DFT results

Mg₂Pd₆Pt (P4₂/mnm) by DFT-r2SCAN (remark: the magnetic order is undecided) => highest magnetic moment on any atom 0.09 Bohr magnetons, μ_0M_s 0.04 T, absolute spin polarisation at the Fermi level 37 %, FM stabilisation energy against the most favourable competing order 1 meV per magnetic atom
HgPd₃Te₄ (C2/m) by r²SCAN+rVV10 => ΔHf -0.26 eV atom⁻¹
Fe4Ir (I4/m) by DFT-r2SCAN => ΔHf -0.13 eV atom⁻¹
PON (Cmcm) by DFT-r2SCAN => net magnetic moment μ 0.00 Bohr magnetons per atom
K2Ba2OTe2 (I4/mmm) by DFT-r2SCAN => incompressibility 26 GPa
Y₂Cr₃Ge (C2) by DFT-r2SCAN => V/N 20.0 A^3/atom
La4CuO7 (C2/m) by DFT-HSE06 => V/N 15.1 A^3/atom
kröhnkite-type Na₂Mn(SO₄)₂·2H₂O by r²SCAN+U => modulus of rigidity (G) 22 GPa, E 56 GPa
FeScGaAlN₄ (P2₁) by DFT-r2SCAN => volumetric mass density 4.45 g/cc, decomposition energy (negative if stable) 143 meV per atom, cohesive energy 5.30 eV atom⁻¹
GdAlO₃ (R3̄c) by DFT-r2SCAN => V/N 10.3 A^3/atom [experiment: GdAlO3 (Pnma): volume = 10.38 Å³/atom (295 K, diffraction)]
ZrWS5 (Pc) by r²SCAN+rVV10 => ΔHf -1.16 eV atom⁻¹
SrCoSb₂S₅ (P1̄) by DFT-r2SCAN => volumetric mass density 4.09 g/cc, cohesive energy 3.71 eV atom⁻¹